HfRuMoN<sub>3</sub> (I4mm); GGA-PBEsol; mean atomic volume: 11 Å^3/atom
Ga<sub>3</sub>AlP<sub>2</sub>As<sub>2</sub> (Pmm2), -1% uniaxial deformation along [001]; GFN1-xTB (tight binding); E(ε) − E(0): 0.357 meV per atom; σ (uniaxial, tension positive): -0.531 GPa
Pt<sub>3</sub>Zn<sub>3</sub>Sb<sub>2</sub> (Pmm2), under 8 GPa; PET-OMAD-S (machine-learned potential); mean atomic volume: 16 Å^3/atom
Ta<sub>3</sub>NbNi<sub>8</sub> (P3m1); PET-OMat-S (machine-learned potential); softest optical mode frequency at q = 0 (negative if unstable): 57.69 cm-1
Ba<sub>2</sub>Ti<sub>2</sub>Co<sub>2</sub>As<sub>4</sub>O (I4/mmm), (001) biaxial strain, ε = +2.4%; GGA-PBE; strain along the (001) plane normal: -2.553 %
Ga5N2P2As (R3m), +2% uniaxial strain along [0001]; GGA-PBE; a: 3.654 Å; cell parameter along the c axis: 46.33 Å; ρ: 4.774 g cm⁻³; ⟨d<sub>NN</sub>⟩: 2.160 Å; minimum first-shell distance around Ga: 1.964 Å; maximum first-shell bond length around gallium: 2.507 Å
MoIrSe<sub>4</sub> (P2/m); DFT-LDA; electronic density of states near the Fermi level (within about 0.2 eV): 0.806 states/eV per atom; spin polarisation in the vicinity of the Fermi level: 23.08 %; maximum local spin moment: 1.072 μ_B
NbMnCoAl (F-43m), (001) biaxial strain, ε = -1%; MACE-MPA-0 (machine-learned potential); mean atomic volume: 13 Å^3/atom
L12 TiZn3 (Pm-3m); rev-vdW-DF2; mean atomic volume: 15 Å^3/atom [measured: volume = 15.20 Å³/atom (diffraction)]
In4SbP3 (P-43m), +1.6% biaxial strain in the (001) plane; PET-OMat-S (machine-learned potential); mean atomic volume: 29 Å^3/atom
FeCo<sub>3</sub> (Pmm2); GGA-PBEsol; mean atomic volume: 11 Å^3/atom
Fe<sub>2</sub>Pt<sub>3</sub>Ni<sub>3</sub> (Cmmm); MACE-MPA-0 (machine-learned potential); B<sub>0</sub>: 216 GPa
B32 LiIn, lattice parameters set to LiCd values; LDA (VWN); electronic density of states near the Fermi level (within about 0.2 eV): 0.179 states/eV per atom; average electron speed at the Fermi level: 6.039 10⁵ m/s
MgCdZnO3 (P3m1), +1.5% uniaxial strain along [1-100], other dimensions held; GLLB-SC; electron effective mass: 0.26 m0
BiSbTe<sub>3</sub>, atomically thin sheet, both in-plane lattice constants changed by +0.75%; WC; ionization potential: 5.1 eV
In<sub>3</sub>P<sub>2</sub>As (P3m1); DFT-LDA; modulus of rigidity (Hill average): 31.62 GPa; Hill-averaged Young's modulus: 81.82 GPa; second-order elastic constant C<sub>11</sub>: 115.1 GPa; second-order elastic constant C<sub>12</sub>: 45.82 GPa; second-order elastic constant C<sub>13</sub>: 37.71 GPa; second-order elastic constant C<sub>33</sub>: 122.5 GPa
Os<sub>4</sub>Hg<sub>3</sub>Si<sub>3</sub> (C2/m); DFT-LDA; formation energy from the elements: 0.1 eV atom⁻¹
Ba3ZrTi2O9 (P4/mmm), -1% biaxial strain in the (001) plane; GGA-PBEsol; E(ε) − E(0): 3.279 meV per atom; mean in-plane stress σ<sub>∥</sub> (positive = tensile): -3.742 GPa
WHf<sub>2</sub>TiS<sub>5</sub>Se<sub>3</sub> (Pm); PBE+D3(BJ); mean atomic volume: 21 Å^3/atom
hcp Co (P63/mmc), +1% biaxial strain in the (0001) plane; GGA-PBEsol; magnetic moment: 1.6 μ_B/atom [measured: unstrained Co (P63/mmc): saturation moment per atom = 1.72 μB (extrapolated to 0 K)]
In<sub>5</sub>Ga<sub>3</sub>N<sub>8</sub> (P-4), (001) biaxial strain, ε = +0.5%; GGA-PBE; a: 4.897 Å; cell parameter along the c axis: 9.600 Å; ρ: 6.459 g cm⁻³; ⟨d<sub>NN</sub>⟩: 2.048 Å; minimum first-shell distance around In: 2.166 Å; maximum first-shell bond length around indium: 2.192 Å
MgFe<sub>2</sub>F<sub>8</sub> (I422); PBE+U; mean atomic volume: 12 Å^3/atom
hexagonal cadmium telluride; GGA-PBEsol; modulus of rigidity (Hill average): 13.80 GPa; Hill-averaged Young's modulus: 37.30 GPa; second-order elastic constant C<sub>11</sub>: 61.07 GPa; second-order elastic constant C<sub>12</sub>: 35.04 GPa; second-order elastic constant C<sub>13</sub>: 28.22 GPa [measured: CdTe (F-43m): shear modulus = 14.2 GPa, Young's modulus = 38.4 GPa]
Cu<sub>2</sub>MnF<sub>4</sub> (P4<sub>1</sub>22); PBE+U; mean atomic volume: 15 Å^3/atom
AuSn<sub>3</sub> (I4/mmm); MACE-MPA-0 (machine-learned potential); formation energy from the elements: 0.0 eV atom⁻¹
AgLaI<sub>4</sub> (Pmc2<sub>1</sub>); DFT-LDA; electron effective mass: 0.90 m0
Al₂LuO₆Y (R32); HSE06@PBE; computed lowest direct band-gap energy E<sub>dir</sub>: 7.341 eV
Cd<sub>2</sub>SeTe (R3m), (0001) biaxial strain, ε = -1.5%; PET-OMat-S (machine-learned potential); mean atomic volume: 32 Å^3/atom
rock-salt zinc oxide (Fm-3m), NaCl-type starting structure; rigid-ion Morse (force field); mean atomic volume: 9 Å^3/atom [measured: ZnO (P63mc): volume = 11.80 Å³/atom (diffraction)]
Zn<sub>2</sub>GaAl<sub>3</sub>O<sub>8</sub> (Cm), -3% uniaxial deformation along [001]; vdW-DF-C09; electron effective mass: 0.29 m0
Na<sub>5</sub>Cl<sub>3</sub>I<sub>2</sub> (C2/m); DFT-LDA; computed band gap: 3.1 eV
Mn<sub>3</sub>Cu<sub>3</sub>ZnAl<sub>5</sub> (P4mm); WC; magnetic moment: 0.5 μ_B/atom